First-principles data

formula; space group; case; experimental value; functional; result
hexagonal iridium (Ir); P6₃/mmc; -; -; PW91; "mean density of states in a window of roughly ±0.2 eV centred on E_F 1.081 states/eV per atom; mean Fermi speed 5.400 10⁵ m/s"
Bi3AsSe6; -; sheet; -; PBE; m_h* (harmonic average over directions) 0.901 m0
orthorhombic HfZr₂VN₄; Pmm2; collinear AFM, moments changing sign from one (001) plane to the next; -; PBE; "mean density of states in a window of roughly ±0.4 eV centred on E_F 0.424 states/eV per atom; maximum spin magnetic moment on a single atom 1.408 μB; relative energy vs. FM start -14.87 meV per V atom"
Ni3ZnN; Pm-3m; -; -; r2SCAN; mean density of states in a window of roughly ±0.2 eV centred on E_F 0.612 states/eV per atom
monoclinic TiTaMoSi₆; P2; -; -; PET-MAD-S 1.6 (machine-learned potential); bulk modulus 170 GPa
tetragonal HfZrGe₂O₈; I-4; -; -; PBE; cell volume per atom 10.7 Å3/atom
2H-molybdenum ditelluride; -; +1% isotropic strain within the (0001) plane; unstrained MoTe2 (2H, P63/mmc): band gap 0.88 eV (300 K, infrared measurement at ambient conditions); rev-vdW-DF2; computed band-gap energy 0.65 eV
BiSb₃Te₆; -; 2D form; -; PBEsol; electron affinity (EA) 4.33 eV